{"formula": "SnTiSSe₃", "case": "ultrathin sheet", "xc": "DFT (PBEsol)", "heat of formation [eV atom⁻¹]": -0.70}
{"formula": "WC-type VC", "xc": "PET-OMat-S (machine-learned potential)", "bulk modulus K [GPa]": 307}
{"formula": "orthorhombic ZnY₂N", "sg": "Cmcm", "xc": "PET-OMat-S (machine-learned potential)", "heat of formation [eV atom⁻¹]": -1.01}
{"formula": "SiCl4", "sg": "I-43m", "case": "at 1.5 GPa", "xc": "DD-r2SCANH", "remark": "doubtful: the result may owe much to the strain of another method's geometry", "median optical transition energy E_med [eV]": 14.51}
{"formula": "rhombohedral ordered AuAl₀.₅Ga₀.₅O₂", "sg": "R-3m", "xc": "HSE06 hybrid DFT", "theoretical density [g/cc]": 9.945, "mean nearest-neighbour distance [Å]": 1.993, "unit-cell parameter a [Å]": 2.960, "unit-cell parameter c [Å]": 36.61, "mean Au-site bond distance (CN = 2) [Å]": 2.086}
{"formula": "triclinic C₁₇H₁₀N₅O₈Se₄", "sg": "P-1", "xc": "HSE12s", "calculated lowest direct band-gap energy E_dir [eV]": 0.988}
{"formula": "rhombohedral Al₄CuAg₂", "sg": "R3m", "xc": "r2SCAN meta-GGA", "remark": "doubtful", "density of states N(E) averaged over approximately EF ± 0.2 eV [states/eV per atom]": 0.261}
{"formula": "orthorhombic In₂La", "sg": "Cmmm", "xc": "DFT (PBEsol)", "heat of formation [eV atom⁻¹]": -0.55}
{"formula": "orthorhombic Sn₄Pt", "sg": "Ccce", "case": "applied [010]–[001] shear of +2.25%", "xc": "HSE12s", "density of states N(E) averaged over approximately EF ± 0.2 eV [states/eV per atom]": 0.248, "total energy per atom referenced to zero strain [meV/atom]": 1.195, "shear stress [GPa]": 0.626}
{"formula": "orthorhombic PbH₃Cl", "sg": "Cmc2₁", "xc": "HSE06+D3", "me* [m_0]": 0.44}
{"formula": "tetragonal CdPb₃SSe₃", "sg": "P4mm", "case": "(001)-plane biaxial strain: +1%, cell clamped out of plane", "xc": "DFT (PBEsol)", "total energy per atom referenced to zero strain [meV/atom]": 2.157, "average in-plane normal stress (+ tensile, − compressive) [GPa]": 1.418}
{"formula": "tetragonal Tl₃AuTi₄", "sg": "P4/mmm", "xc": "r2SCAN meta-GGA", "heat of formation [eV atom⁻¹]": -0.05}
{"formula": "rhombohedral Re₂Ba₆N₆O", "sg": "R-3", "case": "(0001) in-plane biaxial strain of +1.6%", "xc": "HSE06 hybrid DFT", "density of states N(E) averaged over approximately EF ± 0.4 eV [states/eV per atom]": 0.397, "largest atomic spin magnetic moment [Bohr magnetons]": 0.092}
{"formula": "monoclinic ReSnSSe₃", "sg": "Pm", "xc": "optB88-vdW", "magnetization M [μB per atom]": 0.16}
{"formula": "rhombohedral AlCo₄Mn₂Ge", "sg": "R-3m", "xc": "optB88-vdW", "magnetization M [μB per atom]": 1.13}
{"formula": "SrCaIrRh3", "sg": "R3m", "xc": "DFT (PBEsol)", "heat of formation [eV atom⁻¹]": -0.29}
{"formula": "MgCo2Sn", "sg": "P4/mmm", "xc": "RPA@r2SCAN", "remark": "doubtful: it includes the strain energy of another functional's geometry", "heat of formation [eV atom⁻¹]": 0.00}
{"formula": "MgCl2", "case": "sheet, +0.5% biaxial strain in its plane", "xc": "HSE06 hybrid DFT", "frequency of the lowest Γ-point optical mode (negative values denote imaginary frequencies) [cm-1]": 154.4}
{"formula": "tetragonal GaIn₅P₂As₄", "sg": "P4mm", "xc": "r2SCAN meta-GGA", "unit-cell parameter a [Å]": 3.951, "unit-cell parameter c [Å]": 16.68, "theoretical density [g/cc]": 6.409, "mean nearest-neighbour distance [Å]": 2.703, "shortest P–neighbor distance in the first coordination shell [Å]": 2.671, "longest P–neighbour distance in the first coordination sphere [Å]": 2.794}
{"formula": "ZnSnP14", "sg": "Pnma", "case": "-3% uniaxial strain along [010]", "xc": "HSE06 hybrid DFT", "unit-cell parameter a [Å]": 13.04, "b lattice parameter [Å]": 9.502, "unit-cell parameter c [Å]": 10.80, "theoretical density [g/cc]": 3.065, "mean nearest-neighbour distance [Å]": 2.223, "shortest Zn–neighbor distance in the first coordination shell [Å]": 2.427}
{"formula": "tetragonal HfCdO₃", "sg": "I4/mcm", "xc": "WC", "calculated bandgap energy [eV]": 1.21}
{"formula": "Cu3Au-type InNi₃", "case": "FM", "experiment": "InNi3 (P63/mmc): formation enthalpy -47.1 kJ/mol (at 298 K)", "xc": "r2SCAN meta-GGA", "heat of formation [eV atom⁻¹]": -0.05}
{"formula": "monoclinic ordered Ag₂HfSe₂.₅S₀.₅", "sg": "Pm", "xc": "PET-OMat-S (machine-learned potential)", "GH [GPa]": 7.99, "Hill Young's modulus EH [GPa]": 22.05, "Poisson's ratio (Hill)": 0.381, "polycrystalline longitudinal sound velocity [km s⁻¹]": 2.554, "shear sound speed (polycrystalline) [km s⁻¹]": 1.120, "θD from the mean sound velocity [K]": 126.4}
{"formula": "double perovskite CoFeLa₂O₆", "sg": "R-3", "case": "-2.25% uniaxial strain parallel to [0001]", "xc": "SCAN", "magnetization M [μB per atom]": 0.50}